{"formula": "tetragonal Fe2CaPAs", "sg": "I4mm", "case": "-3% uniaxial strain along [100]", "xc": "DFT (LDA)", "density of states within about 0.2 eV of the Fermi energy [states/eV per atom]": 0.506, "E(ε) − E(0) [meV atom⁻¹]": 9.764, "uniaxial stress (tension positive) [GPa]": -6.605}
{"formula": "tetragonal ZnHg2Se3", "sg": "I-4m2", "xc": "DFT-PBEsol", "remark": "without LO-TO splitting", "highest-frequency Γ mode without LO–TO splitting [cm⁻¹]": 199}
{"formula": "Bi2SeTe2", "case": "sheet", "xc": "hybrid DFT (HSE06)", "calculated lowest direct bandgap [eV]": 1.677}
{"formula": "rhombohedral LAO", "case": "+1% biaxial strain in the (0001) plane", "xc": "DFT (LDA)", "volume [Å^3/atom]": 10.7, "measured": "unstrained LaAlO3 (R-3c): volume = 11.05 Å³/atom (diffraction)"}
{"formula": "CaSnO2S", "sg": "P4/mmm", "xc": "DFT-PBE", "G_Hill [GPa]": 55.85, "Young's modulus (Voigt–Reuss–Hill average) [GPa]": 140.5, "single-crystal elastic constant C11 [GPa]": 250.5, "single-crystal elastic constant C12 [GPa]": 66.11, "single-crystal elastic constant C13 [GPa]": 37.10, "single-crystal elastic constant C33 [GPa]": 135.6}
{"formula": "orthorhombic HgCu2SiTe4", "sg": "Aem2", "xc": "r²SCAN+D3(BJ)", "remark": "doubtful: it includes the strain energy of another functional's geometry", "E − E(I-42m ordering) [meV atom⁻¹]": 24.13}
{"formula": "TlKMnF4", "sg": "I4mm", "xc": "PBEsol+U", "volume [Å^3/atom]": 16.8}
{"formula": "MgZn5O6", "sg": "P31m", "xc": "DFT (LDA)", "volume [Å^3/atom]": 11.3}
{"formula": "cubic BiZrBaNaO6", "sg": "F-43m", "case": "+0.5% biaxial strain in the (001) plane", "xc": "PET-OMat-S (machine-learned potential)", "volume [Å^3/atom]": 15.1}
{"formula": "InGa6AlN8", "sg": "Cm", "case": "+1.5% uniaxial strain along [100]", "xc": "GFN1-xTB (tight binding)", "E(ε) − E(0) [meV atom⁻¹]": 1.371, "uniaxial stress (tension positive) [GPa]": 2.191}
{"formula": "ZrNb2CN2", "sg": "Immm", "xc": "MACE-MPA-0 (machine-learned potential)", "volume [Å^3/atom]": 11.5}
{"formula": "hexagonal TiSiC2", "sg": "P6_3mc", "case": "+1.5% biaxial strain in the (0001) plane", "xc": "DFT-PBEsol", "volume [Å^3/atom]": 11.7}